First-principles data

Task: estimate the SevenNet-0 (machine-learned potential) result for rhombohedral Ru7Co (R-3m).
Answer: E_f 0.08 eV atom⁻¹

Q: What does DFT-r2SCAN give for CsKMg2BiSb (Aem2)?
A: The E_f is -0.67 eV atom⁻¹.

Q: What does DFT-HSE06 give for rhombohedral CaCrF6 (R-3) (remark: doubtful: it relaxed to a cell whose proportions differ from the given one's by over 8%)?
A: The calculated band gap is 3.20 eV.

Q: What does rVV10 give for hexagonal Xe (P6_3/mmc)?
A: The onset of the high-absorption region (α ≥ 10/μm) is 6.611 eV, the power reflection coefficient at 589 nm is 6.814 %, the real part of the complex refractive index at 589 nm is 1.706, the absorption index k at 589 nm is 0.000, the real part of the complex refractive index at 193 nm is 2.184 and the absorption index k at 193 nm is 0.133.
When Xe (solid, Fm-3m) is measured, the refractive index is 1.485 (at 589 nm, 80 K).

Task: estimate the DFT-PBEsol result for trigonal In4Sb (P-3m1).
Answer: V/N 25.7 Å3/atom

Task: estimate the DFT-r2SCAN result for monoclinic RuAgCu2 (P2/m).
Answer: density of states within about 0.2 eV of the Fermi energy 0.390 states/eV per atom and average Fermi velocity 5.326 10⁵ m/s

Q: What does rSCAN give for SC16 GaAs (Pa-3) (under uniaxial strain of -3% in the [111] direction)?
A: The V/N is 20.8 Å3/atom.
Measurements on unstrained GaAs (F-43m) find a volume of 22.59 Å³/atom (diffraction).

Task: estimate the DFT-r2SCAN result for trigonal YLuTi2O6 (P-3m1) (cell parameters taken from YLuAl2O6).
Answer: total magnetic moment per atom 0.04 μ_B/atom